Computed values

PET-OMat-S (machine-learned potential) predicts that PbSi5N8 (space group R-3m, No. 166) has a mean atomic volume of 9.6 Å³/atom.
DFT-PBE gives gallium aluminum oxide (GaAlO3) (space group Cm, No. 8) (-2% biaxial strain parallel to (001)) a mean atomic volume of 10.0 Å³/atom.
DFT-PBE gives η-Cu2In a mean atomic volume of 15.5 Å³/atom.
DFT-PBEsol predicts that dhcp aluminum (under 3 GPa pressure) has a mean atomic volume of 15.8 Å³/atom. Experiment gives Al (Fm-3m) at ambient pressure a volume of 16.60 Å³/atom (diffraction).